Simulation summary

When NiSi (Pmmn, No. 59) (lattice fixed to that of NiAl) is calculated with PBEsol (remark: without LO-TO splitting), the top zone-centre optical mode is 309 cm⁻¹. In the lab, NiSi (Pnma) shows a highest zone-centre phonon of 398 cm⁻¹ (film, Raman scattering at room temperature).
We ran MACE-MPA-0 (machine-learned potential) on BaPdSiGe2 (I4mm) (+2% biaxial strain in the (100) plane) (remark: without LO-TO splitting) and found that its top zone-centre optical mode is 243 cm⁻¹.
We ran SOGGA on BaFe2C2 (I4/mmm) (+3% biaxial strain in the (001) plane) (remark: without LO-TO splitting) and found that its top zone-centre optical mode is 606 cm⁻¹.
We ran PBEsol on ordered Cd0.25Zn0.75Se0.5Te0.5 (Pm, No. 6) (remark: without LO-TO splitting) and found that its top zone-centre optical mode is 212 cm⁻¹.